Relaxed structures from a DFT study of interstitial Ni in Bi2Te3 (R-3m)

They can include metastable forms and reference structures, such as a clean host or a free molecule. Learned potentials proposed many of the starting structures, and made any amorphous part.

A periodic cell (Bi20NiTe30, charge +1, atomic moments summing to 0.8 μB), relaxed in r2SCAN+rVV10 with forces of up to 0.16 eV/Å left:
51
Lattice="-10.9873 3.8061 0 -2.1975 6.3435 -10.4599 -2.1975 -8.8809 -10.4599" pbc="T T T"
Bi -13.195 -0.03 -18.901
Bi -8.795 -0.023 -18.928
Te -6.631 -1.321 -17.154
Te -11.002 -1.321 -17.143
Te -13.253 2.479 -17.144
Te -8.796 2.465 -17.126
Te -8.777 -2.614 -14.415
Te -11.061 1.36 -14.408
Te -6.463 1.358 -14.384
Te -13.176 -2.515 -14.302
Te -4.414 -2.489 -14.312
Te -13.128 5.102 -14.261
Te -8.743 5.093 -14.26
Bi -8.793 -0.007 -12.953
Bi -10.989 -3.839 -12.596
Bi -6.607 -3.824 -12.566
Bi -13.219 0.025 -12.607
Bi -4.36 0.013 -12.541
Bi -10.974 3.795 -12.514
Bi -6.542 3.797 -12.533
Bi -13.162 7.602 -12.496
Te -8.799 -5.066 -10.488
Te -4.405 -5.051 -10.503
Te -11.055 -1.282 -10.527
Te -6.592 -1.244 -10.48
Te -8.746 2.448 -10.463
Te -13.169 2.506 -10.482
Te -4.374 2.503 -10.458
Te -10.951 6.293 -10.463
Te -6.583 6.31 -10.476
Ni -8.855 -0.112 -10.313
Bi -2.242 -6.378 -8.404
Bi -8.794 -2.585 -8.391
Bi -4.362 -2.561 -8.364
Bi -2.174 1.222 -8.411
Bi -4.377 5.035 -8.421
Bi -8.763 5.051 -8.357
Bi -6.543 1.246 -8.316
Bi -10.956 1.25 -8.347
Te -2.201 3.745 -6.68
Te -2.209 -3.866 -6.642
Te -8.795 -0.076 -6.611
Te -4.363 -0.07 -6.61
Te -10.987 3.762 -6.63
Te -6.57 3.758 -6.625
Te -2.138 -1.247 -3.791
Te -8.761 2.531 -3.826
Te -4.359 2.556 -3.819
Bi -6.573 1.253 -2.06
Bi -2.184 1.272 -2.057
Te -10.968 3.808 -0.022

A periodic cell (Bi20NiTe30), relaxed in r2SCAN+rVV10 with forces of up to 0.13 eV/Å left:
51
Lattice="-10.9873 3.8061 0 -2.1975 6.3435 -10.4599 -2.1975 -8.8809 -10.4599" pbc="T T T"
Bi -8.75 0.058 -18.931
Bi -13.216 0.067 -18.815
Te -6.638 -1.269 -17.141
Te -10.999 -1.224 -17.093
Te -13.199 2.544 -17.105
Ni -11.223 -1.087 -14.549
Te -13.216 -2.588 -14.405
Te -10.841 1.393 -14.418
Te -4.353 -2.465 -14.312
Te -8.877 -2.382 -14.295
Te -6.543 1.343 -14.262
Te -13.127 5.154 -14.23
Bi -13.044 -0.038 -12.727
Bi -11.013 -3.756 -12.545
Bi -6.577 -3.728 -12.505
Bi -4.36 0.013 -12.536
Bi -8.785 0.084 -12.513
Bi -6.583 3.835 -12.518
Bi -13.19 7.667 -12.511
Bi -10.976 3.922 -12.403
Te -8.808 -5.021 -10.494
Te -4.389 -5.021 -10.469
Te -10.98 -1.239 -10.468
Te -6.592 -1.214 -10.467
Te -13.163 2.547 -10.452
Te -4.389 2.553 -10.456
Te -10.987 6.367 -10.458
Te -6.615 6.37 -10.469
Te -2.201 -8.853 -10.435
Te -8.773 2.581 -10.42
Bi -2.221 -6.313 -8.42
Bi -8.786 -2.517 -8.431
Bi -4.377 -2.491 -8.375
Bi -2.203 1.228 -8.434
Bi -10.982 1.256 -8.406
Bi -6.59 1.279 -8.368
Bi -4.4 5.075 -8.395
Bi -8.808 5.078 -8.329
Te -6.59 -3.815 -6.687
Te -2.218 -3.826 -6.655
Te -2.222 3.792 -6.665
Te -8.805 -0.036 -6.647
Te -4.41 -0.013 -6.622
Te -11.028 3.756 -6.641
Te -6.61 3.785 -6.626
Te -6.572 -1.204 -3.786
Te -2.182 -1.179 -3.78
Te -8.777 2.609 -3.811
Te -4.354 2.631 -3.768
Bi -6.583 1.325 -2.081
Bi -2.243 1.291 -1.963

A periodic cell (Bi20NiTe30), relaxed in r2SCAN+rVV10 with forces of up to 0.14 eV/Å left:
51
Lattice="-10.9873 3.8061 0 -2.1975 6.3435 -10.4599 -2.1975 -8.8809 -10.4599" pbc="T T T"
Bi -8.812 -0.09 -18.866
Bi -13.182 -0.011 -18.849
Te -11.062 -1.351 -17.086
Te -6.6 -1.335 -17.086
Te -13.248 2.468 -17.087
Te -13.173 -2.484 -14.264
Te -8.804 -2.47 -14.331
Te -4.36 -2.47 -14.311
Te -6.565 1.295 -14.266
Te -10.96 1.328 -14.248
Te -13.147 5.126 -14.237
Bi -6.605 -3.795 -12.605
Bi -10.987 -3.761 -12.543
Bi -13.197 0.039 -12.521
Bi -8.798 0 -12.532
Bi -4.376 0.003 -12.528
Bi -10.964 3.838 -12.491
Bi -6.588 3.804 -12.519
Bi -13.18 7.646 -12.504
Te -2.199 -8.86 -10.47
Te -8.719 -5.034 -10.473
Te -4.436 -5.04 -10.472
Te -11.025 -1.247 -10.483
Te -4.397 2.528 -10.459
Te -13.151 2.558 -10.474
Te -6.598 6.314 -10.484
Te -10.963 6.37 -10.469
Te -6.597 -1.323 -10.427
Te -8.775 2.515 -10.449
Ni -6.56 -3.825 -9.428
Bi -2.217 -6.362 -8.369
Bi -8.851 -2.504 -8.383
Bi -4.333 -2.506 -8.354
Bi -10.978 1.246 -8.361
Bi -2.203 1.25 -8.405
Bi -6.59 1.258 -8.353
Bi -8.809 5.048 -8.401
Bi -4.388 5.064 -8.412
Te -6.633 -3.841 -6.739
Te -2.203 3.771 -6.675
Te -2.178 -3.892 -6.595
Te -8.808 -0.003 -6.589
Te -4.397 0.025 -6.592
Te -11.02 3.754 -6.646
Te -6.607 3.769 -6.648
Te -4.354 2.575 -3.88
Te -6.552 -1.228 -3.82
Te -2.179 -1.22 -3.805
Te -8.768 2.593 -3.81
Bi -6.563 1.285 -2.108
Bi -2.208 1.286 -2.072

A periodic cell (Bi20NiTe30, charge -1, atomic moments summing to 0.7 μB), relaxed in r2SCAN+rVV10 with forces of up to 0.15 eV/Å left:
51
Lattice="-10.9873 3.8061 0 -2.1975 6.3435 -10.4599 -2.1975 -8.8809 -10.4599" pbc="T T T"
Bi -13.19 -0.015 -18.878
Bi -8.769 0.016 -18.863
Te -10.995 -1.314 -17.154
Te -6.597 -1.314 -17.146
Te -13.225 2.494 -17.139
Te -13.156 -2.489 -14.261
Te -8.77 -2.512 -14.272
Te -4.369 -2.503 -14.278
Te -10.967 1.297 -14.262
Te -13.167 5.106 -14.277
Te -8.768 5.115 -14.258
Te -6.61 1.301 -14.244
Bi -10.988 -3.756 -12.481
Bi -6.577 -3.789 -12.526
Bi -13.191 0.044 -12.513
Bi -8.811 -0.023 -12.516
Bi -4.394 0.027 -12.513
Bi -10.989 3.822 -12.529
Bi -6.631 3.785 -12.483
Bi -13.189 7.656 -12.537
Te -8.787 -5.065 -10.46
Te -4.391 -5.086 -10.49
Te -6.578 -1.289 -10.456
Te -2.215 -1.259 -10.474
Te -8.811 2.522 -10.461
Te -4.384 2.516 -10.465
Te -11.004 6.354 -10.496
Te -6.569 6.361 -10.458
Te -11.009 -1.253 -10.45
Bi -2.199 -6.404 -8.455
Bi -6.629 1.242 -8.46
Bi -8.753 5.107 -8.509
Bi -4.34 -2.568 -8.355
Bi -8.807 -2.52 -8.392
Bi -2.18 1.232 -8.385
Bi -4.395 5.039 -8.402
Bi -11.122 1.341 -8.244
Te -6.635 3.76 -6.717
Te -2.216 3.773 -6.656
Te -6.626 -3.829 -6.644
Te -4.36 -0.064 -6.621
Te -8.828 -0.02 -6.637
Te -2.263 -3.858 -6.472
Ni -2.08 -1.338 -6.456
Te -10.962 3.872 -6.541
Te -2.216 -1.285 -3.883
Te -8.761 2.584 -3.794
Te -4.377 2.584 -3.816
Bi -6.592 1.299 -2.061
Bi -2.173 1.29 -2.113
Te -0.005 0.002 -0.014

A periodic cell (Bi20NiTe30, charge -1, atomic moments summing to 0.7 μB), relaxed in r2SCAN+rVV10 with forces of up to 0.16 eV/Å left:
51
Lattice="-10.9873 3.8061 0 -2.1975 6.3435 -10.4599 -2.1975 -8.8809 -10.4599" pbc="T T T"
Bi -13.224 -0.043 -18.882
Bi -8.81 0.002 -18.946
Te -6.674 -1.341 -17.191
Te -13.23 2.475 -17.128
Te -8.81 2.462 -17.147
Te -11.077 -1.265 -17.036
Te -13.265 -2.571 -14.342
Te -8.801 -2.505 -14.269
Te -4.409 -2.516 -14.267
Te -10.977 1.272 -14.27
Te -6.58 1.266 -14.258
Te -13.185 5.058 -14.277
Te -8.792 5.068 -14.265
Bi -11.035 -3.781 -12.557
Bi -6.633 -3.804 -12.529
Bi -13.195 0.007 -12.547
Bi -8.806 0.013 -12.49
Bi -4.392 -0.016 -12.499
Bi -11.012 3.806 -12.526
Bi -6.621 3.752 -12.5
Bi -13.215 7.602 -12.536
Te -8.855 -5.088 -10.503
Te -4.419 -5.093 -10.464
Te -11.013 -1.307 -10.479
Te -6.613 -1.296 -10.452
Te -2.204 -1.326 -10.494
Te -4.403 2.495 -10.47
Te -11.04 6.317 -10.482
Te -6.657 6.304 -10.452
Te -2.231 6.305 -10.497
Te -8.824 2.52 -10.445
Bi -11 1.143 -8.456
Bi -4.485 5.035 -8.499
Bi -2.228 -6.41 -8.417
Bi -8.807 -2.587 -8.413
Bi -4.38 -2.547 -8.409
Bi -6.606 1.253 -8.395
Bi -8.963 5.087 -8.282
Bi -2.098 1.28 -8.239
Te -2.224 -3.893 -6.685
Te -8.834 -0.083 -6.681
Te -6.654 3.764 -6.661
Te -4.429 -0.05 -6.634
Te -2.231 3.815 -6.582
Ni -11.079 6.217 -6.481
Te -11.013 3.68 -6.449
Te -2.236 -1.264 -3.797
Te -8.799 2.529 -3.835
Te -4.42 2.554 -3.808
Bi -6.643 1.248 -2.084
Bi -2.275 1.233 -2.047

A periodic cell (Bi20NiTe30, charge +2, atomic moments summing to 1.7 μB), relaxed in r2SCAN+rVV10 with forces of up to 0.13 eV/Å left:
51
Lattice="-10.9873 3.8061 0 -2.1975 6.3435 -10.4599 -2.1975 -8.8809 -10.4599" pbc="T T T"
Bi -13.244 -0.05 -18.883
Bi -8.726 -0.029 -18.837
Te -10.998 -1.446 -17.136
Te -6.596 -1.32 -17.071
Te -13.208 2.45 -17.097
Te -8.794 2.464 -17.1
Te -13.037 -2.569 -14.255
Te -8.857 -2.585 -14.255
Te -10.974 1.314 -14.285
Te -6.586 1.283 -14.285
Te -13.187 5.126 -14.292
Te -4.381 -2.522 -14.241
Bi -10.994 3.839 -12.565
Bi -6.622 3.81 -12.582
Bi -13.248 7.618 -12.552
Bi -6.557 -3.881 -12.513
Bi -8.823 0.043 -12.536
Bi -4.405 0.011 -12.511
Bi -13.149 0.075 -12.484
Bi -10.968 -3.803 -12.314
Te -4.402 -5.097 -10.469
Te -13.176 2.509 -10.494
Te -8.8 2.485 -10.524
Te -4.39 2.542 -10.469
Te -11.007 6.356 -10.506
Te -6.576 6.353 -10.525
Te -8.767 -5.117 -10.415
Te -6.605 -1.258 -10.425
Te -10.984 -1.24 -10.405
Te -2.218 6.308 -10.391
Bi -8.817 5.047 -8.591
Bi -6.637 1.138 -8.458
Bi -8.797 -2.598 -8.363
Bi -4.388 -2.574 -8.413
Bi -10.966 1.225 -8.381
Bi -2.241 1.295 -8.431
Bi -2.172 -6.366 -8.34
Bi -4.429 5.082 -8.34
Te -4.416 -0.048 -6.685
Te -10.931 3.836 -6.668
Te -2.208 -3.836 -6.635
Te -8.81 -0.071 -6.642
Te -2.248 3.746 -6.647
Te -6.751 3.811 -6.639
Ni -8.726 5.09 -5.205
Te -6.577 -1.207 -3.834
Te -2.193 -1.233 -3.841
Te -4.343 2.56 -3.821
Te -8.764 2.697 -3.805
Bi -2.178 1.234 -2.087
Bi -6.548 1.289 -2.048

A periodic cell (Bi20NiTe30), relaxed in r2SCAN+rVV10:
51
Lattice="-10.9873 3.8061 0 -2.1975 6.3435 -10.4599 -2.1975 -8.8809 -10.4599" pbc="T T T"
Ni -6.493 -1.225 -19.781
Bi -13.177 0.008 -18.821
Bi -8.815 0.06 -18.819
Te -11.025 -1.314 -17.082
Te -6.61 -1.281 -17.139
Te -13.136 2.468 -17.025
Te -8.771 2.56 -17.028
Te -13.125 -2.443 -14.289
Te -6.519 1.34 -14.251
Te -8.742 -2.453 -14.229
Te -4.336 -2.481 -14.245
Te -10.915 1.339 -14.225
Te -13.14 5.15 -14.241
Bi -6.573 -3.778 -12.518
Bi -10.973 -3.744 -12.492
Bi -13.137 0.032 -12.507
Bi -4.362 0.028 -12.488
Bi -8.736 0.053 -12.475
Bi -10.951 3.857 -12.489
Bi -6.534 3.851 -12.537
Bi -13.168 7.655 -12.516
Te -2.227 -8.812 -10.452
Te -8.797 -5.029 -10.464
Te -4.369 2.533 -10.463
Te -8.735 2.586 -10.453
Te -10.96 6.39 -10.455
Te -4.372 -5.099 -10.419
Te -6.555 -1.269 -10.425
Te -10.926 -1.221 -10.448
Te -13.153 2.553 -10.434
Te -6.477 6.422 -10.441
Bi -10.962 1.281 -8.373
Bi -6.575 1.27 -8.379
Bi -2.168 1.282 -8.39
Bi -4.384 5.024 -8.367
Bi -8.754 5.091 -8.383
Bi -2.086 -6.289 -8.326
Bi -8.752 -2.537 -8.33
Bi -4.36 -2.531 -8.345
Te -10.963 3.802 -6.654
Te -2.176 -3.756 -6.571
Te -8.784 -0.027 -6.62
Te -4.382 -0.015 -6.631
Te -6.641 3.752 -6.606
Te -2.171 3.766 -6.607
Te -2.129 -1.203 -3.864
Te -4.381 2.631 -3.858
Te -6.54 -1.189 -3.784
Te -8.743 2.613 -3.776
Bi -6.556 1.337 -2.054
Bi -2.181 1.311 -2.149

A periodic cell (Bi20NiTe30), relaxed in r2SCAN+rVV10 with forces of up to 0.11 eV/Å left:
51
Lattice="-10.9873 3.8061 0 -2.1975 6.3435 -10.4599 -2.1975 -8.8809 -10.4599" pbc="T T T"
Bi -13.225 -0.004 -18.893
Bi -8.785 0.005 -18.88
Te -6.638 -1.328 -17.152
Te -11.028 -1.279 -17.144
Te -13.228 2.475 -17.105
Te -8.781 2.473 -17.078
Te -13.246 -2.429 -14.372
Te -8.772 -2.488 -14.254
Te -4.348 -2.476 -14.305
Te -10.978 1.316 -14.285
Te -6.534 1.319 -14.285
Te -13.188 5.085 -14.264
Te -8.776 5.093 -14.281
Bi -11.158 -3.885 -12.647
Bi -6.596 -3.827 -12.579
Bi -13.181 0.019 -12.554
Bi -4.404 -0.012 -12.535
Bi -8.78 0.056 -12.484
Bi -10.995 3.796 -12.52
Bi -6.578 3.814 -12.54
Bi -13.196 7.604 -12.547
Ni -9.054 -2.669 -11.66
Te -4.378 -5.089 -10.463
Te -8.811 -5.029 -10.51
Te -10.963 -1.313 -10.458
Te -6.658 -1.318 -10.475
Te -13.18 2.51 -10.462
Te -4.417 2.511 -10.474
Te -8.788 2.563 -10.453
Te -2.256 6.324 -10.48
Te -10.998 6.356 -10.485
Te -6.622 6.374 -10.502
Bi -4.441 5.047 -8.47
Bi -2.216 -6.38 -8.431
Bi -4.394 -2.589 -8.399
Bi -10.975 1.246 -8.407
Bi -6.615 1.245 -8.381
Bi -2.208 1.242 -8.438
Bi -8.807 5.087 -8.429
Bi -8.796 -2.576 -8.333
Te -2.209 -3.862 -6.675
Te -4.413 -0.055 -6.676
Te -11.008 3.762 -6.68
Te -6.641 3.772 -6.677
Te -2.265 3.774 -6.713
Te -8.823 -0.057 -6.62
Te -8.788 2.487 -3.91
Te -4.413 2.542 -3.888
Te -2.18 -1.224 -3.835
Bi -6.612 1.27 -2.118
Bi -2.234 1.301 -2.124

A periodic cell (Bi20NiTe30, charge -1, atomic moments summing to 0.7 μB), relaxed in r2SCAN+rVV10 with forces of up to 0.13 eV/Å left:
51
Lattice="-10.9873 3.8061 0 -2.1975 6.3435 -10.4599 -2.1975 -8.8809 -10.4599" pbc="T T T"
Bi -8.84 -0.023 -18.918
Bi -13.329 0.074 -18.694
Te -11.032 -1.291 -17.093
Te -6.571 -1.319 -17.073
Te -13.176 2.611 -16.996
Ni -4.295 -2.603 -16.912
Te -4.426 -2.554 -14.342
Te -13.173 -2.518 -14.277
Te -8.776 -2.502 -14.261
Te -10.967 1.315 -14.254
Te -6.578 1.309 -14.272
Te -13.159 5.116 -14.258
Te -8.769 5.096 -14.259
Bi -4.376 0.014 -12.567
Bi -10.998 -3.797 -12.531
Bi -6.642 -3.834 -12.485
Bi -13.198 0.045 -12.537
Bi -8.797 0.024 -12.525
Bi -6.576 3.814 -12.509
Bi -10.99 3.852 -12.475
Bi -13.193 7.647 -12.508
Te -8.82 -5.092 -10.458
Te -4.396 -5.097 -10.469
Te -11.017 -1.261 -10.496
Te -6.58 -1.256 -10.456
Te -2.207 -1.277 -10.472
Te -8.793 2.539 -10.451
Te -4.39 2.517 -10.482
Te -6.583 6.318 -10.449
Te -11.012 6.352 -10.44
Bi -8.765 -2.506 -8.507
Bi -2.189 -6.378 -8.388
Bi -4.402 -2.575 -8.405
Bi -10.996 1.247 -8.413
Bi -2.196 1.192 -8.443
Bi -6.568 1.283 -8.402
Bi -8.809 5.087 -8.389
Bi -4.331 5.057 -8.329
Te -6.643 -3.849 -6.716
Te -2.225 -3.844 -6.656
Te -8.8 -0.05 -6.694
Te -4.404 -0.056 -6.679
Te -11.024 3.75 -6.669
Te -6.623 3.781 -6.641
Te -2.259 3.748 -6.465
Te -2.178 -1.247 -3.81
Te -8.77 2.555 -3.794
Te -4.415 2.558 -3.78
Bi -2.198 1.288 -2.051
Bi -6.613 1.239 -2.041
Te -0.021 0.004 -0.01

A periodic cell (Bi20NiTe30, charge -1, atomic moments summing to 0.7 μB), relaxed in r2SCAN+rVV10 with forces of up to 0.22 eV/Å left:
51
Lattice="-10.9873 3.8061 0 -2.1975 6.3435 -10.4599 -2.1975 -8.8809 -10.4599" pbc="T T T"
Bi -8.834 0.025 -18.947
Bi -13.32 0.131 -18.751
Te -6.617 -1.304 -17.071
Te -11.042 -1.236 -17.134
Ni -4.31 -2.446 -16.962
Te -13.107 2.625 -16.986
Te -4.409 -2.487 -14.364
Te -13.18 -2.44 -14.291
Te -8.779 -2.443 -14.26
Te -6.573 1.357 -14.277
Te -13.159 5.164 -14.27
Te -10.945 1.357 -14.242
Bi -4.366 0.061 -12.58
Bi -6.618 -3.778 -12.5
Bi -11.004 -3.73 -12.548
Bi -13.192 0.103 -12.529
Bi -8.791 0.068 -12.501
Bi -10.992 3.899 -12.49
Bi -6.579 3.864 -12.54
Bi -13.202 7.714 -12.524
Te -2.235 -8.815 -10.494
Te -8.809 -5.027 -10.483
Te -4.383 -5.049 -10.479
Te -11.009 -1.214 -10.501
Te -6.562 -1.209 -10.457
Te -2.202 -1.212 -10.472
Te -8.791 2.593 -10.464
Te -4.399 2.58 -10.489
Te -11.02 6.419 -10.462
Te -6.598 6.383 -10.479
Bi -8.752 -2.459 -8.513
Bi -4.384 -2.537 -8.405
Bi -11.003 1.289 -8.418
Bi -6.575 1.327 -8.412
Bi -2.209 1.267 -8.444
Bi -8.825 5.14 -8.412
Bi -4.382 5.088 -8.399
Bi -2.188 -6.386 -8.315
Te -6.63 -3.805 -6.728
Te -8.799 0 -6.701
Te -4.399 0.001 -6.69
Te -11.034 3.813 -6.688
Te -6.646 3.833 -6.661
Te -2.217 -3.805 -6.638
Te -2.271 3.871 -6.515
Te -6.578 -1.19 -3.816
Te -2.179 -1.18 -3.832
Te -8.786 2.62 -3.819
Te -4.418 2.634 -3.812
Bi -6.623 1.307 -2.075
Bi -2.208 1.358 -2.077

A periodic cell (Bi20NiTe30, charge -1, atomic moments summing to 0.7 μB), relaxed in r2SCAN+rVV10 with forces of up to 0.18 eV/Å left:
51
Lattice="-10.9873 3.8061 0 -2.1975 6.3435 -10.4599 -2.1975 -8.8809 -10.4599" pbc="T T T"
Bi -13.193 -0.044 -18.871
Bi -8.763 -0.006 -18.862
Te -10.991 -1.333 -17.152
Te -6.593 -1.34 -17.14
Te -13.219 2.464 -17.129
Te -8.824 2.492 -17.103
Te -13.149 -2.515 -14.257
Te -8.768 -2.533 -14.259
Te -4.369 -2.528 -14.274
Te -10.964 1.27 -14.258
Te -13.172 5.09 -14.276
Te -8.772 5.096 -14.259
Te -6.61 1.281 -14.244
Bi -10.984 -3.78 -12.47
Bi -6.571 -3.816 -12.518
Bi -13.189 0.021 -12.51
Bi -8.809 -0.043 -12.505
Bi -4.391 0.011 -12.517
Bi -10.996 3.804 -12.537
Bi -6.628 3.762 -12.487
Bi -13.188 7.649 -12.521
Te -8.786 -5.092 -10.45
Te -4.385 -5.11 -10.478
Te -6.584 -1.311 -10.452
Te -2.22 -1.279 -10.474
Te -8.811 2.506 -10.461
Te -4.384 2.493 -10.467
Te -11.009 6.33 -10.495
Te -6.565 6.34 -10.455
Te -2.201 6.325 -10.466
Te -11.009 -1.271 -10.44
Bi -6.637 1.226 -8.465
Bi -8.75 5.093 -8.508
Bi -2.193 -6.425 -8.429
Bi -4.355 -2.59 -8.363
Bi -8.811 -2.543 -8.392
Bi -2.186 1.191 -8.362
Bi -4.389 5.014 -8.398
Bi -11.12 1.331 -8.25
Te -6.632 3.745 -6.717
Te -4.385 -0.093 -6.614
Te -8.834 -0.039 -6.643
Te -2.217 3.741 -6.645
Te -2.265 -3.843 -6.478
Ni -2.09 -1.303 -6.465
Te -10.943 3.856 -6.532
Te -2.214 -1.292 -3.88
Te -8.761 2.566 -3.784
Te -4.373 2.56 -3.811
Bi -6.593 1.275 -2.053
Bi -2.167 1.265 -2.109

A periodic cell (Bi20NiTe30, charge +1, atomic moments summing to 0.8 μB), relaxed in r2SCAN+rVV10 with forces of up to 0.25 eV/Å left:
51
Lattice="-10.9873 3.8061 0 -2.1975 6.3435 -10.4599 -2.1975 -8.8809 -10.4599" pbc="T T T"
Bi -13.163 -0.027 -18.864
Bi -8.785 -0.001 -18.865
Te -10.992 -1.316 -17.133
Te -6.602 -1.302 -17.127
Te -13.219 2.492 -17.144
Te -8.823 2.505 -17.111
Te -13.151 -2.464 -14.281
Te -8.773 -2.498 -14.298
Te -4.376 -2.477 -14.277
Te -10.965 1.318 -14.274
Te -13.163 5.098 -14.285
Te -6.594 1.311 -14.248
Te -8.773 5.115 -14.249
Bi -13.133 7.541 -12.561
Bi -10.976 -3.763 -12.515
Bi -6.597 -3.768 -12.539
Bi -13.184 0.048 -12.52
Bi -8.81 -0.012 -12.542
Bi -4.406 0.007 -12.504
Bi -10.976 3.798 -12.51
Bi -6.655 3.783 -12.481
Te -8.785 -5.064 -10.467
Te -4.399 -5.069 -10.494
Te -10.999 -1.257 -10.46
Te -6.586 -1.282 -10.457
Te -2.209 -1.268 -10.459
Te -4.383 2.544 -10.452
Te -10.987 6.352 -10.475
Te -6.566 6.356 -10.459
Te -2.198 -8.851 -10.442
Te -8.831 2.511 -10.447
Bi -2.191 -6.502 -8.538
Bi -6.634 1.278 -8.47
Bi -8.737 5.107 -8.492
Bi -4.413 -2.55 -8.391
Bi -8.801 -2.544 -8.405
Bi -2.193 1.281 -8.413
Bi -4.405 5.049 -8.377
Bi -11.053 1.248 -8.323
Te -8.801 -0.033 -6.656
Te -6.633 3.761 -6.693
Te -2.207 3.766 -6.651
Te -4.402 -0.065 -6.635
Te -10.977 3.801 -6.61
Te -2.268 -3.822 -6.54
Ni -2.13 -1.312 -6.252
Te -8.764 2.582 -3.795
Te -4.377 2.598 -3.832
Te -2.196 -1.251 -3.736
Bi -6.576 1.303 -2.059
Bi -2.193 1.395 -2.075

A periodic cell (Bi38NiTe57, charge +2, atomic moments summing to 1.6 μB), relaxed in r2SCAN+rVV10:
96
Lattice="-4.3949 10.1496 -10.4599 -15.3822 3.8061 0 -4.3949 12.687 10.4599" pbc="T T T"
Bi -13.229 12.639 -8.417
Bi -8.769 12.638 -8.409
Bi -17.593 12.662 -8.434
Te -13.17 15.193 -6.757
Te -4.388 7.59 -6.736
Te -15.388 11.379 -6.723
Te -10.98 11.414 -6.714
Te -6.567 11.384 -6.725
Te -17.572 15.196 -6.734
Te -8.789 15.191 -6.744
Te -10.982 6.33 -3.731
Te -6.596 6.343 -3.747
Te -17.562 10.146 -3.739
Te -8.782 10.147 -3.733
Te -4.385 10.143 -3.736
Te -13.166 10.154 -3.734
Te -6.588 13.944 -3.736
Te -15.373 13.955 -3.745
Te -10.981 13.963 -3.725
Te -17.588 17.778 -3.747
Te -13.172 17.753 -3.734
Te -8.769 17.752 -3.724
Bi -8.778 5.06 -2.057
Bi -4.378 5.09 -2.072
Bi -15.405 16.491 -2.1
Bi -13.16 5.072 -2.008
Bi -15.333 8.899 -2.023
Bi -10.963 8.869 -2.044
Bi -6.572 8.879 -2.043
Bi -17.556 12.669 -2.042
Bi -13.166 12.686 -2.042
Bi -8.777 12.682 -2.04
Bi -19.779 16.47 -2.039
Bi -10.951 16.496 -2.031
Bi -6.564 16.469 -2.042
Bi -17.604 20.309 -2.035
Bi -13.177 20.259 -2.024
Bi -8.63 20.23 -1.948
Te -10.975 3.79 0
Te -6.58 3.824 0.042
Te -2.193 3.826 0.007
Te -13.179 7.599 -0.004
Te -8.784 7.603 -0.002
Te -4.377 7.589 -0.016
Te -15.376 11.407 -0.003
Te -10.983 11.403 -0.01
Te -6.583 11.407 -0.024
Te -17.567 15.216 -0.017
Te -13.198 15.231 0
Te -8.775 15.213 -0.002
Te -19.774 19.017 -0.001
Te -15.41 19.002 0.038
Te -10.993 19.018 -0.001
Te -21.933 22.8 0.01
Te -17.561 22.829 0.001
Te -13.192 22.817 0.004
Te -8.782 22.819 0.006
Bi -6.597 6.177 1.923
Bi -4.382 10.1 1.914
Bi -11.118 13.983 1.89
Bi -17.465 17.787 1.935
Bi -15.38 6.318 2.028
Bi -11.004 6.308 2.024
Bi -13.21 10.122 2.019
Bi -8.834 10.079 1.953
Bi -15.405 13.934 2.026
Bi -6.595 13.954 1.98
Bi -8.796 17.739 2.029
Bi -10.983 21.541 2.028
Bi -17.582 10.159 2.067
Bi -13.153 17.764 2.061
Bi -19.749 21.516 2.053
Bi -15.368 21.595 2.053
Te -15.374 8.858 3.732
Te -10.981 8.855 3.707
Te -6.565 8.973 3.736
Te -17.593 12.681 3.722
Te -13.186 12.675 3.695
Te -8.826 12.687 3.704
Te -15.376 16.478 3.716
Te -10.976 16.453 3.712
Te -6.584 16.464 3.711
Te -17.555 20.256 3.726
Te -13.174 20.293 3.742
Te -19.841 16.372 3.755
Ni -6.693 11.458 4.408
Te -15.377 11.424 6.724
Te -10.985 11.409 6.728
Te -17.559 15.214 6.748
Te -13.165 15.22 6.726
Te -8.774 15.224 6.739
Te -19.763 19.037 6.746
Te -6.541 11.429 6.908
Bi -10.953 13.894 8.399
Bi -15.334 13.961 8.443
Bi -6.552 14.111 8.525
